Calculated properties

tetragonal hafnium tin arsenide Hf2SnAs3 (space group No. 115), in the unit cell of Hf2GeAs3 by LDA → average DOS within approximately ±0.2 eV of the Fermi level 0.262 states/eV per atom
tetragonal CZTSe (Cu2ZnSnSe4) (space group No. 121), [110] axis strained uniaxially by -0.8% by HISS → calculated E_gap 1.2 eV [experimental value: unstrained Cu2ZnSnSe4 (tetragonal (kesterite or stannite), I-4): band gap = 0.93 eV (300 K, spectroscopic ellipsometry)]
tetragonal intermetallic Sc2TiZn (space group No. 123) by mBEEF → enthalpy of formation -0.1 eV per atom
cubic calcium indate (CaIn2O4) (space group No. 227), (001) plane strained biaxially by -3.6% by r2SCAN (remark: without LO-TO splitting) → highest phonon wavenumber at q = 0 (without LO–TO splitting) 611 cm-1
tetragonal intermetallic TiAu2Cu (space group No. 123) by PBEsol → wavenumber of the lowest-lying optical phonon at the Brillouin zone centre (negative if imaginary) 83.16 cm-1
triclinic Cu2InAlS3Se (space group No. 1) by r2SCAN → volume per atom 21 A^3/atom
rhombohedral Mg2PI (space group No. 160) by r2SCAN → enthalpy of formation -0.9 eV per atom
rhombohedral intermetallic SrMgAg2 (space group No. 166) by PBEsol → volume per atom 25 A^3/atom
Zr3Zn (space group Pm-3n) by LDA → average DOS within approximately ±0.2 eV of the Fermi level 0.846 states/eV per atom
tetragonal Ag2CuPSe4 (space group No. 82) by PBEsol → volume per atom 23 A^3/atom
Li2ZnSiS4 (space group Pmn21) by rev-vdW-DF2 (remark: doubtful: it includes the strain energy of another functional's geometry) → enthalpy of formation -1.1 eV per atom
Sr2PtRh3 (space group R-3m) by HSE06 → volume per atom 19 A^3/atom
tetragonal yttrium gallium aluminum nitride Y2GaAlN4 (space group No. 82) by PBEsol → volume per atom 13 A^3/atom
trigonal GeSi5C5Sn (space group No. 156) by MS2 (remark: doubtful: it includes the strain energy of another functional's geometry) → enthalpy of formation 0.2 eV per atom
SrLaRh2N2 (space group P-4m2) by PBEsol (remark: without LO-TO splitting) → highest phonon wavenumber at q = 0 (without LO–TO splitting) 803 cm-1
trigonal barium indium aluminum germanide BaInAlGe2 (space group No. 156) by r2SCAN-L → average DOS within approximately ±0.2 eV of the Fermi level 0.090 states/eV per atom